Calculated properties

Nb$_2$Ti$_6$Si$_7$Ge [Pmmm, #47] ([100]–[010] shear strain: +2.25%) was studied in LAK, where its DOS near E$_F$ (about ±0.4 eV) equals 0.533 states/eV per atom.

Within r²SCAN, YScGa2O6 [P-3m1] is found to have a unit-cell parameter a of 3.404 Å, a unit-cell edge length c of 11.70 Å, a density of 5.226 g cm⁻³, a ⟨d$_{NN}$⟩ of 1.985 Å, a minimum distance from Ga to its nearest neighbors of 1.914 Å and a first-shell Ga bond distance (max.) of 1.965 Å.

Within PBE+U, Gd$_4$Ni$_2$Sn$_5$ [C2/m, #12] is found to have a maximum spin magnetic moment on a single atom of 6.950 μB.

Within PBE+D3(BJ), AlB$_3$N$_3$P [P3m1, #156] (1.5 GPa) is found to have a unit-cell parameter a of 2.564 Å, a unit-cell edge length c of 11.48 Å, a density of 3.362 g cm⁻³, a ⟨d$_{NN}$⟩ of 1.672 Å, a minimum distance from B to its nearest neighbors of 1.558 Å and a first-shell B bond distance (max.) of 1.609 Å.

In$_5$GaP$_6$ [P$\bar{4}$m2, #115] was studied in PET-MAD-S 1.6+D3(BJ) (machine-learned potential), where its volume equals 24.4 Å^3/atom.

Within GGA-PBE, TiV3O8 [Immm] is found to have a density of 4.474 g cm⁻³, a ⟨d$_{NN}$⟩ of 1.920 Å, a unit-cell parameter a of 6.495 Å, a unit-cell parameter b of 6.531 Å and a unit-cell edge length c of 11.50 Å.

Within SevenNet-l3i5 (machine-learned potential), Cu3Au-type MnPt$_3$ (3 GPa) is found to have a volume of 15.0 Å^3/atom. As measured, MnPt3 (Pm-3m) at ambient pressure has a volume of 14.83 Å³/atom (diffraction).

ZrSiO$_4$ [C2, #5] was studied in GGA-PBE, where its hole effective mass (harmonic mean over directions) equals 1.587 mₑ.

Within MEAM (force field), hcp Ag [P63/mmc] (started as hcp) is found to have an E − E$_{fcc}$ of 4.61 meV/atom.

Within r²SCAN+rVV10, SnH$_4$ [Cmcm, #63] (remark: doubtful: it includes the strain energy of another functional's geometry) is found to have an E$_f$ of 0.21 eV/atom.

half-Heusler TaFeSb was studied in GGA-PBEsol, where its hole effective mass (harmonic mean over directions) equals 0.926 mₑ, its Hill-averaged shear modulus G$_H$ equals 97.20 GPa, its modulus of elasticity (Hill average) equals 249.6 GPa, its elastic constant C$_{11}$ equals 355.2 GPa and its elastic constant C$_{12}$ equals 111.1 GPa.

Within GGA-PBEsol, MgSnN$_2$ [P3m1, #156] is found to have a density of 5.058 g cm⁻³, a ⟨d$_{NN}$⟩ of 2.046 Å, a unit-cell parameter a of 3.420 Å, a unit-cell edge length c of 5.543 Å and a mean bond length between the Sn site and its 4 nearest neighbours of 2.100 Å.

Within GGA-PBEsol, KLaTi2O6 [I-42m] is found to have a unit-cell parameter a of 5.466 Å, a unit-cell edge length c of 7.851 Å, a density of 5.234 g cm⁻³ and a ⟨d$_{NN}$⟩ of 2.079 Å.

Within GGA-PBE, MoAl2 [P4/mmm] (+0.75% biaxial strain in the (001) plane) is found to have a DOS near E$_F$ (about ±0.2 eV) of 0.503 states/eV per atom, a mean Fermi velocity ⟨v$_F$⟩ of 4.061 10⁵ m/s, an elastic strain energy of 1.297 meV/atom and a half-trace of the in-plane stress tensor (compression negative) of 1.423 GPa.

Within GGA-PBE, ZrSiGe [F222, #22] is found to have an E$_f$ of -0.52 eV/atom.

face-centered cubic Au (-2.25% biaxial strain parallel to (001)) was studied in EAM (force field), where its volume equals 16.9 Å^3/atom. When unstrained Au (Fm-3m) is measured, the volume is 16.88 Å³/atom (293 K, diffraction).

PbAlSiH [P3m1] (on the lattice of BaAlSiH) was studied in optB88-vdW, where its density of states at the Fermi energy equals 0.151 states/eV per atom and its mean Fermi velocity ⟨v$_F$⟩ equals 4.870 10⁵ m/s.

Within r²SCAN, TaMo [R$\bar{3}$m, #166] (+3% biaxial strain parallel to (0001)) is found to have a relative change in the (0001) interplanar spacing of -2.504 %.

Within GGA-PBE, Hf$_2$Au [I4/mmm, #139] ((001) plane strained biaxially by +4.5%, remaining dimensions unchanged) is found to have a ⟨d$_{NN}$⟩ of 3.060 Å, a minimum distance from Au to its nearest neighbors of 3.060 Å and a first-shell Au bond distance (max.) of 3.392 Å.

cubic PbTiO$_3$ [Pm$\bar{3}$m, #221] was studied in GGA-PBEsol (remark: without LO-TO splitting), where its top zone-centre optical mode equals 486 cm-1. Experimentally, PbTiO3 (tetragonal, P4mm) has a highest zone-centre phonon of 794 cm⁻¹ (single crystal, A1(LO3) mode, Raman).

Within LDA, B$_4$NPAs$_2$ [R3m, #160] (remark: doubtful: it includes the strain energy of another functional's geometry) is found to have an E$_f$ of -0.09 eV/atom.

ZrNi$_4$Pd [F$\bar{4}$3m, #216] was studied in AM05, where its DOS near E$_F$ (about ±0.2 eV) equals 1.050 states/eV per atom.

Si2GeO6 [C222] (+2% biaxial strain in the (001) plane) was studied in GGA-PBE, where its volume equals 15.1 Å^3/atom.

A sheet of Bi$_2$S$_3$ (strained +1.2% along both in-plane axes) was studied in HSE06@PBE, where its calculated VBM–CBM gap equals 1.59 eV.